AgBaPdZn2 (No. 22) by SevenNet-0 (machine-learned potential) (remark: doubtful) → bulk modulus B 45 GPa
CmCl3 (No. 176) by PBEsol+SOC → largest on-site spin moment 6.483 μB, max. abs. orbital moment on a single atom 0.089 μB
SSe2Y2(0 1 0) (No. 71), t_film = 11.2 Å by LDA (VWN) → calculated band gap 1.3 eV
anatase titanium(IV) oxide, Ru substitutional on Ti, 1 in every 10 substituted by r2SCAN → total spin moment ms of the cell 2 μB, largest on-site spin moment 1.140 μB
WMoS4 (Cm) by HSE06+D3(BJ) → calculated largest Eg near the Fermi energy 1.265 eV, calculated HOMO-LUMO gap 1.265 eV [measured: WMoS4 (alloy, P63/mmc): band gap 1.4 eV (photoluminescence at ambient conditions)]
SbSe3Te4Y8 (No. 166) by rev-vdW-DF2 → density of states within about 0.4 eV of the Fermi energy 0.452 states/eV per atom
Y8In3GaO2 (Pm) by r2SCAN → crystallographic density Dx 5.300 g/cm3, avg. NN distance rNN 2.458 angstrom, lattice constant a 6.295 angstrom, b-axis lattice constant 6.838 angstrom, lattice parameter c 8.967 angstrom, cell angle beta (conventional cell) 110.0 °
Ba4LaMg5 (No. 123), neutral Ba monovacancy (8-fold site), 40-site supercell by PBEsol → density of states within about 0.4 eV of the Fermi energy 1.029 states/eV per atom